Calculated properties

ordered Ge₀.₇₅Si₀.₂₅O₂ (P2/m), -1% biaxial strain parallel to (100) by r²SCAN => volume 8.9 Å³ per atom
Fe₃AuC₂ (P6/mmm) by GGA-PBE => volume 10.3 Å³ per atom
Mg₂ZnO₃ (P3̄m1), -1.2% uniaxial strain parallel to [0001] by GGA-PBE => energy relative to the unstrained cell 1.326 meV/atom, uniaxial stress, positive in tension -3.370 GPa
In2AsSb (P3m1) by LDA (remark: without LO-TO splitting) => top optical phonon 211 cm⁻¹
ordered Mg₀.₅Cd₀.₅Te (P4/mmm), -1.5% axial strain along [001] at fixed cross-section by r²SCAN => density of states within about 0.2 eV of the Fermi level 0.161 states/eV per atom, mean Fermi velocity 4.138 10⁵ m/s, energy relative to the unstrained cell 1.969 meV/atom, uniaxial stress, positive in tension -1.518 GPa
Tl₂MnF₄ (P4₁22) by PBE+U => energy of formation -2.40 eV per atom
AlN (aluminum nitride) (P6̄m2) by vdW-DF-C09 => volume 11.3 Å³ per atom [experiment: AlN (P63mc): volume 10.43 Å³/atom (diffraction)]
Na2CdPb (F-43m) by r2SCAN+SOC => volume 25.1 Å³ per atom [experiment: volume 25.22 Å³/atom (diffraction)]
InAl2BP4 (P3m1), +1.5% uniaxial strain along [0001] by r²SCAN => calculated band gap 0.41 eV
NiAl₂ (Immm), -0.8% biaxial strain parallel to (001) by GGA-PBEsol => calculated band gap 0.00 eV
BaPb (Cmcm) by GGA-PBE => density of states within about 0.2 eV of the Fermi level 0.418 states/eV per atom
ordered Cd₂In₀.₅Ga₀.₅O₃ (P2/m) by GGA-PBEsol (remark: doubtful) => density 7.773 g/cm³, lattice constant a 5.647 Å, lattice constant b 3.221 Å, lattice constant c 8.577 Å, β of the conventional cell 91.00 °